Compound; Symmetry; Functional; Volume [Å³ per atom]; experiment
CuFeO₂; No. 161; r²SCAN+U; 15.6; CuFeO2 (R-3m): volume = 11.41 Å³/atom (diffraction)